Calculated properties

mBEEF predicts that ScAlTe2 (space group P-6m2, hexagonal) (2 + 2 superlattice) has a volume per atom of 26.3 Å³ per atom.
PET-MAD-S 1.6 (machine-learned potential) gives Ti2Cu3Ag3 (space group P21/m, monoclinic) (2 + 2 superlattice) a volume per atom of 14.9 Å³ per atom.
LDA gives L12 TiIr3 (space group Pm-3m) a volume per atom of 13.9 Å³ per atom. In the lab, it shows a volume of 14.21 Å³/atom (diffraction).
MACE-MPA-0 (machine-learned potential) predicts that Cu5Al (space group P-62m) has a volume per atom of 12.3 Å³ per atom.
HSE12s predicts that InSn (space group P4/nmm, tetragonal) (4 + 4 superlattice) has a computed energy gap of 0.00 eV. Measurements on InSn (phase not stated) find a band gap of 0 eV (a metal, no gap).
SOGGA gives Hf2C (space group P-3m1, trigonal) a formation energy from the elements of -0.69 eV atom⁻¹.
LDA (VWN) predicts that Zr2PdPtCu2In2 (space group P-4m2, tetragonal) (1 + 1 superlattice) has a DOS near EF (about ±0.4 eV) of 0.439 states/eV per atom.
r2SCAN predicts that Co2CuPtNi2Si6 (space group Pc, monoclinic) (2 + 2 superlattice) has an average bond length from Pt to its 10 closest atoms of 2.593 Å and an average bond length from Cu to its 10 closest atoms of 2.567 Å.
HSE06 gives CuCNSe (space group P63mc, hexagonal) a crystallographic density Dx of 3.412 g/cm3, an average nearest-neighbor distance ⟨dNN⟩ of 1.517 Å, an a of 4.109 Å, a cell parameter along the c axis of 11.22 Å and an average distance between each Se atom and its closest neighbour of 1.820 Å.
r2SCAN gives SrNiPdGaSi (space group Pma2, orthorhombic) (2 + 2 superlattice) a formation energy from the elements of -0.63 eV atom⁻¹.
PBEsol gives Sr2Fe2As2N (space group C2/m) an average bond length from As to its 3 closest atoms of 2.339 Å.
LDA predicts that Ba2CPNBr2 (space group Cm, monoclinic) has a formation energy from the elements of -1.50 eV atom⁻¹.
PBEsol predicts that CuNiZn2Ge (space group P2/c, monoclinic) (2 + 2 superlattice) has a compression modulus of 125 GPa.
r2SCAN gives LaAlSe2 (space group Pm) a hole conductivity effective mass (directional harmonic mean) of 0.259 mₑ, a VRH shear modulus G of 39.26 GPa, a Young's modulus E in the Hill approximation of 96.96 GPa, a Poisson's ratio (Hill) of 0.235, a longitudinal acoustic velocity (polycrystalline average) of 4.584 km/s and an aggregate shear-wave velocity VS of 2.698 km/s.
rev-vdW-DF2 predicts that SnTeSe (space group P3m1, trigonal) (3 + 3 superlattice) has a crystallographic density Dx of 6.350 g/cm3, an average nearest-neighbor distance ⟨dNN⟩ of 2.879 Å, an a of 4.009 Å, an average bond length from Se to its 3 closest atoms of 2.797 Å and an average bond length from Te to its 3 closest atoms of 2.991 Å.
LDA predicts that MnCrS4 (space group P-6m2, hexagonal) (1 + 1 superlattice) has a DOS near EF (about ±0.4 eV) of 0.362 states/eV per atom, a degree of spin polarisation around EF of 58.93 % and a largest atomic spin magnetic moment of 1.092 μ_B.